Formula	Symmetry	Case	measured	Functional	Remark	Mean atomic volume [Å3/atom]
TiZrPbCaO6	Pmm2	-	-	DFT-PBEsol	-	13.3
hexagonal WSi2	-	ε_biax = -2.4% in the (0001) plane	unstrained WSi2 (I4/mmm): volume = 13.48 Å³/atom (diffraction)	PET-OMat-S (machine-learned potential)	-	13.2
Fe3CoMn3	Cm	-1% biaxial strain in the (100) plane	-	MEAM (force field)	-	11.8
ordered ZnS0.5Se0.5	P3m1	ε_biax = -3.6% in the (0001) plane	-	DFT-r2SCAN	-	20.1
FeSi	Pm-3m	-	-	DFT-PBE	-	10.6
Na3Cl2I	P-6m2	-	-	optB88-vdW	-	26.5
MnCaTe2	C2/m	uniaxially strained by -1.5% along [010]	-	SevenNet-l3i5 (machine-learned potential)	-	28.8
Pd3Ni5	I4/mmm	ε_biax = +1% in the (001) plane	-	MEAM (force field)	-	12.7
GeSn2N4	Pm	-	-	PET-OMat-S (machine-learned potential)	-	15.4
FePt	R-3m	-	FePt (P4/mmm): volume = 13.80 Å³/atom (diffraction)	SevenNet-l3i5 (machine-learned potential)	-	14.3
GeSi2N4	P21/m	ε_biax = +1% in the (100) plane	-	PET-OMat-S (machine-learned potential)	-	11.4
Ge2SiC	P-4m2	ε_biax = -1% in the (100) plane	-	DFT-PBEsol	-	16.2
GaHgS2	P-6m2	-	-	DFT (LDA)	-	23.8
CoKO2	Cmme	ε_biax = +1% in the (001) plane	unstrained CoKO2 (P4/nmm): volume = 14.36 Å³/atom (diffraction)	DFT (LDA)	-	13.3
AlB2P2Sb	P3m1	at a pressure of 5 GPa	-	DFT-PBE	-	16.3
ordered Ge0.75Si0.25	P3m1	ε_biax = +1.5% in the (0001) plane	-	GFN1-xTB (tight binding)	-	24.2
ordered GeSe0.75Te0.25	P4mm	-	-	rev-vdW-DF2	-	24.1
ideal β-cristobalite GeO2	-	-	GeO2 (P42/mnm): volume = 9.23 Å³/atom (diffraction)	DFT (LDA)	-	20.5
beta-PtO2	Pnnm	-	-	DFT-PBEsol	-	10.6
Sc2CdO4	Fd-3m	-	-	MACE-MPA-0+D3(BJ) (machine-learned potential)	-	13.0
Sc2GeSb2Se7	P-3m1	-	-	vdW-DF-C09	-	25.1
BiSbTe3	Immm	-	-	DFT-PBE	-	33.2
CdMnS2	R3m	-	-	DFT-PBEsol	not the ground state	23.0
Sn8AuPd	C222	uniaxially strained by -0.8% along [010]	-	MACE-MPA-0 (machine-learned potential)	-	25.3